| formula | symmetry | system | functional | remark | magnetization M [μ_B/atom] | measured |
|---|---|---|---|---|---|---|
| Co₂PdNi | P2₁/m | - | optB88-vdW | - | 1.07 | - |
| CuFeMo₂O₈ | C2/c | - | DFT-r2SCAN | - | 0.00 | - |
| Rb₄CrPtF₁₂ | R-3m | on the lattice of K4CrPtF12 | DFT-PBE | - | 0.11 | - |
| PdNi₂ | P-3m1 | +2% uniaxial strain along [0001] | DFT-PBEsol | doubtful: the run may have ended in a false, metastable or unconverged electronic or spin state | 0.00 | - |
| CrNiTe₂ | P-3m1 | - | DFT-PBE | - | 0.66 | - |
| TiMnRh6 | P63/mmc | - | DFT-PBE | - | 0.00 | - |
| LaFe₄Si₂ | Pnnm | - | DFT-PBE | - | 1.01 | - |
| TaV₂MoO₆ | R3 | -1% uniaxial strain along [0001] | DFT-PBEsol | - | 0.32 | - |
| FeNiO₂ | C2/m | +0.5% uniaxial strain along [010] | RPBE | - | 0.00 | - |
| VGe₃ | Pm-3n | - | DFT-PBEsol | - | 0.40 | - |
| B2 CoFe | Pm-3m | - | DFT-PBE | - | 2.29 | saturation moment per atom 2.4 μB (nearly complete atomic order) |
| MoCo2Al | P4/mmm | - | DFT (LDA) | doubtful | 0.00 | - |
| EuGeN₂ | P3m1 | on the lattice of EuSnN2 | r2SCAN+rVV10 | - | 1.67 | - |
| CeRuPO | P4/nmm | at 10 GPa | DFT (LDA) | - | 0.08 | CeRuPO (tetragonal ZrCuSiAs type, P4/nmm) at ambient pressure: saturation moment per atom 0.1075 μB (single crystal, along c, 2 K, SQUID magnetization) |
| Mn₂PtNi₅ | Pmmm | +2% uniaxial strain along [100] | WC | - | 1.11 | - |
| Gd2RuMnO6 | Fm-3m | on the lattice of La2RuMnO6 | DFT (LDA) | - | 1.79 | - |
| ScBi₂FeO₆ | R3 | +1.5% uniaxial strain along [0001], other dimensions held | optB88-vdW | not the ground state | 0.50 | - |
| TaRuCoPt | P4mm | - | DFT-PBE | doubtful | 0.04 | - |
| CdFe₂O₄ | I4₁/amd | +2% biaxial strain in the (001) plane, other dimensions held | DFT-PBE | - | 0.00 | - |
| RbFeTe₂ | C2/c | +0.75% biaxial strain in the (100) plane | DFT-r2SCAN | - | 0.00 | - |
| BaMnPbSb | Imm2 | - | DFT-PBE | - | 0.01 | - |
| Fe5CuO8 | R-3m | - | DFT-PBE | not the ground state; doubtful | 1.48 | Cu0.5Fe2.5O4 (alloy, spinel, Fd-3m): saturation moment per atom 0.723 μB (polycrystal, quenched from 1150 °C) |
| tetragonal spinel ZnV₂O₄ | - | +2.4% uniaxial strain along [110] | DFT (LDA) | - | 0.00 | - |
| BiFeO3 | Pm-3m | - | DFT-PBEsol | - | 0.54 | BiFeO3 (perovskite): saturation moment per atom 0.01 μB (in a saturating field, 5 K, weak ferromagnetism of canted antiferromagnet, epitaxial film, SQUID magnetometry) |